First-principles data

Measurements on Ti (P63/mmc) find a volume of 17.66 Å³/atom (diffraction). With DFT (PBEsol), we obtain for Ti [P6/mmm, #191] a volume of 16.6 Å³/atom. Experimentally, TiO2 (anatase, I41/amd) has an ionisation energy of 7.3 eV (valence band maximum relative to vacuum). With rev-vdW-DF2, we obtain for the (100) surface of TiO2(B) [C2/m] (11.8 Å film) an ionization potential of 7.75 eV. With PET-OMat-S (machine-learned potential), we obtain for RuCoRh [P3m1, #156] (remark: doubtful: the cell and its end members may not have kept one structure) an energy of mixing from RuCo2 and RuRh2 in the P-3m1 structure of 26.69 meV/atom. Calculations on a neutral native arsenic interstitial in GaAl$_5$As$_6$ [C2/m, #12] (relative to the pure elements, supercell of 36 atoms) with PET-OMat-S (machine-learned potential) yield a formation energy of 1.05 eV. Calculations on the (010) face of IrPtGe$_2$ [Pmc2$_1$, #26] (thickness t = 18.8 Å) with DFT (PBEsol) yield a work function of 4.91 eV. With MACE-MPA-0 (machine-learned potential), we obtain for ZnCd3O4 [Pm-3m] a bulk modulus of 131 GPa. Calculations on the (11$\bar{2}$0) face of SnSi$_4$C$_3$Ge$_2$ [P3m1, #156] (thickness t = 6.9 Å) with PW91 (remark: doubtful) yield a density of states within about 0.2 eV of the Fermi level of 0.156 states/eV per atom. As measured, In2O3 (R-3c) has a formation enthalpy of -925.92 kJ/mol, or -1.9193 eV/atom (α, 298 K). With DFT (PBE), we obtain for rhombohedral In$_2$O$_3$ a formation energy of -1.53 eV/atom. Calculations on SnSiO4 [C2221] with DFT (PBEsol) yield a formation energy of -2.08 eV/atom. With DFT (PBE), we obtain for the (001) surface of GeSiO4 [P21] (21.4 Å film) a calculated band gap of 2.58 eV. Experiment gives the (110) surface of ZnTe (F-43m) a surface energy of 0.56 J/m² ((110) face, fracture energy, fracture experiments). With DFT (PBE), we obtain for the (110) face of zinc-blende ZnTe (thickness t = 6.6 Å) a surface energy of 0.26 J/m2. Calculations on Ta$_2$WMo$_2$ [C2/m, #12] with PET-MAD-S 1.6 (machine-learned potential) yield a bulk modulus of 184 GPa.